Simulation summary

tetragonal BaZnSiGe2 (I4mm) / DFT-r2SCAN / density 5.733 g/cm³ / mean distance to the nearest neighbour 2.744 Å / lattice constant a 4.684 Å / lattice constant c 9.930 Å / mean distance from the Zn site to its 5 nearest neighbours 2.631 Å
triclinic CsGeSe3 (P-1) / DFT-PBEsol / volume 32.6 Å³/atom; vs observed: CsGeSe3 (Pna21): volume 34.02 Å³/atom (293 K, diffraction)
NaAsS2 (Pm) / DFT-PBEsol (remark: doubtful) / hole mass (harmonic mean over directions) 0.226 m_e
trigonal AlNbMo4 (P-3m1) / DFT-PBEsol / density of states within about 0.2 eV of the Fermi level 0.813 states/eV per atom / shear modulus (Hill average) 77.74 GPa / Young's modulus (Hill average) 209.1 GPa / elastic constant C11 340.8 GPa / elastic constant C12 188.7 GPa / elastic constant C13 148.3 GPa
trigonal Ti6N (P-31m), (0001) plane strained biaxially by +1.5%, remaining dimensions unchanged / GFN1-xTB (tight binding) / lowest optical phonon at the zone centre (negative if imaginary) 162.6 cm⁻¹
orthorhombic SiSe2 (C2221) / DD-r²SCANH / calculated smallest direct gap 3.304 eV
Cd2AsI (I-42d), at 2 GPa / optB88-vdW (remark: without LO-TO splitting) / top optical phonon 256 cm-1
Mg3Sn2ZnO6 (Pm) / mTASK (remark: doubtful) / mean electron mass 0.75 m_e
tetragonal Zr3ZnAl2 (P4/mmm) / DFT-PBEsol (remark: without LO-TO splitting) / top optical phonon 294 cm-1
Ag2CdVTe4 (I-42m), -1% uniaxial strain along [001] / N12 / density of states within about 0.2 eV of the Fermi level 0.385 states/eV per atom / spin polarisation near the Fermi level 97.89 % / largest spin moment on one atom 1.093 μB / energy relative to the unstrained cell 0.174 meV/atom / uniaxial stress, positive in tension -0.202 GPa
tetragonal TiRuCu (I4mm) / PET-MAD-S 1.6 (machine-learned potential) / lowest optical phonon at the zone centre (negative if imaginary) 169.0 cm⁻¹
orthorhombic CaPtPb2O6 (Cmmm), uniaxial strain ∥ [100]: +4.5%, transverse dimensions constant / MACE-MPA-0 (machine-learned potential) / energy relative to the unstrained cell 15.87 meV/atom / uniaxial stress, positive in tension 7.383 GPa
tetragonal CuHg2GaS4 (I-4) / r²SCAN+D3(BJ)-ATM (remark: doubtful: the gap is so narrow that the bands may be inverted) / mean electron mass 0.04 m_e
tetragonal WPd3 (I4/mmm) / DFT-r2SCAN / resistivity from phonons at 300 K (in the basal plane) 13.22 μΩ cm / resistivity from phonons at 300 K (along c) 46.23 μΩ cm / electron-phonon coupling constant λ 0.352 / electrons' mean free path at 300 K 6.771 nm
tetragonal Ge2Si (I41/amd), +2% (110) biaxial strain / sX-LDA / calculated band gap 0.36 eV
orthorhombic Ca3SnF2 (Cmcm), (001) plane strained biaxially by +1.6%, remaining dimensions unchanged / DFT-r2SCAN (remark: without LO-TO splitting) / top optical phonon 397 cm-1
rhombohedral ScAuO2 (R-3m) / AM05 / energy of formation -2.25 eV/atom
rhombohedral Hf3CN (R3m) / r²SCAN+D3(BJ)-ATM / density of states within about 0.2 eV of the Fermi level 0.549 states/eV per atom
rhombohedral Ba2SbCl (R-3m) / DFT-PBEsol / density 4.709 g/cm³ / mean distance to the nearest neighbour 3.368 Å / lattice constant a 4.903 Å / lattice constant c 21.94 Å / mean distance from the Sb site to its 6 nearest neighbours 3.367 Å
rhombohedral CdInSbSe (R3m) / TPSSh / calculated smallest direct gap 0.342 eV
orthorhombic WCu3 (Pmm2) / BEEF-vdW / density of states within about 0.2 eV of the Fermi level 0.627 states/eV per atom / mean Fermi velocity 3.221 10⁵ m/s
tetragonal VTaSi (P4/nmm) / DFT-r2SCAN / density of states within about 0.2 eV of the Fermi level 0.703 states/eV per atom / Drude plasma energy (mean over directions) 3.966 eV / Drude plasma energy (in the basal plane) 4.480 eV / Drude plasma energy (along c) 2.654 eV / resistivity times mean free path, ρλ (mean over directions) 12.90 10⁻¹⁶ Ω m² / resistivity times mean free path, ρλ (in the basal plane) 10.74 10⁻¹⁶ Ω m²
tetragonal Cs2ZnCl5 (P4/mmm) / DFT-PBEsol / volume 30.7 Å³/atom
rhombohedral Sr2STe (R-3m) / DFT-PBEsol / shear modulus (Hill average) 27.12 GPa / Young's modulus (Hill average) 67.24 GPa / elastic constant C11 76.13 GPa / elastic constant C12 22.85 GPa / elastic constant C13 29.90 GPa
rhombohedral ZrSe2 (R-3m), at a pressure of 4 GPa / r²SCAN+D3(BJ) / change in volume -8.879 %
tetragonal Sc3Pd2Mg (P4/mmm) / DFT-PBEsol / volume 19.0 Å³/atom
hexagonal MgCdZnTe3 (P63mc) / DFT-PBEsol (remark: doubtful) / mean electronic relative permittivity 7.642 / mean lattice thermal conductivity at 300 K 4.096 W/(m K) / lattice thermal conductivity across the c axis at 300 K 4.529 W/(m K) / lattice thermal conductivity along the c axis at 300 K 3.229 W/(m K) / mean lattice thermal conductivity at 300 K with a single isotope of each element 4.189 W/(m K) / long-wavelength refractive index (mean over directions) 2.764
rhombohedral CdHgZn2S4 (R3m), uniaxial strain ∥ [11-20]: -3% / MACE-MPA-0 (machine-learned potential) (remark: without LO-TO splitting) / top optical phonon 311 cm-1
monoclinic Fe2GaC (C2/m) / PBEsol+SOC (remark: not the ground state) / density of states within about 0.2 eV of the Fermi level 0.656 states/eV per atom / largest spin moment on one atom 1.085 μB / largest orbital moment on one atom, in size 0.015 μB
orthorhombic LiRhF4 (Cmmm) / SCAN / calculated band gap 1.84 eV
tetragonal Al4AsS3 (I4/mmm), uniaxial strain ∥ [001]: +3.6% / HSEsol / calculated band gap 0.00 eV
Ag4TiTe4 (I-42m), -3% biaxial strain in the (110) plane / DFT-PBEsol (remark: doubtful) / mean electronic relative permittivity 11.52 / long-wavelength refractive index (mean over directions) 3.393